Simulation summary

compound & symmetry & case & functional & remark & result & experiment \\
\hline
Zr$_3$AlC$_2$ MAX phase & - & point defect Zn$_\text{Al}$, 1/6 substitution & r2SCAN+D3(BJ)-ATM & - & substitutional energy 0.76 eV & - \\
ordered In$_{0.25}$Ga$_{0.75}$As$_{0.5}$Sb$_{0.5}$ & Pmm2, #25 & point defect In$_\text{i}^{0}$, 32 atoms per supercell & r2SCAN meta-GGA & - & max. displacement of host atoms 0.307 Å & - \\
Y$_4$Au$_5$In & P4/mmm, #123 & - & r2SCAN meta-GGA & - & ΔE$_f$ -0.83 eV per atom & - \\
FeCuBi$_2$O$_6$ & R3, #146 & point defect Va$_\text{Cu}^{0}$, 40-atom cell, chemical potentials of the pure elements & GGA-PBEsol & not the ground state & energy of formation 0.96 eV & - \\
Nb3CN2 & P-62m & (10-10) surface, 17.8 Å film & N12 & - & calculated VBM–CBM gap 0.00 eV & - \\
chalcopyrite AgAlS$_2$ & - & - & DSH & - & calculated VBM–CBM gap 3.69 eV & band gap 3.13 eV (single crystal, room-temperature gap) \\
WRh$_2$Cu & - & (100)-cut slab, film thickness ca. 8 Å, Miller indices {110} in the underlying tetragonal lattice, Co substitution at the outermost Cu positions & HSE06 hybrid DFT & doubtful & WF 4.84 eV & - \\
Cs2BrClF2 & I4mm & neutral Cl vacancy, 30-atom cell, from the pure elements & AM05 & doubtful: it includes the strain energy of another functional's geometry & energy of formation 1.33 eV & - \\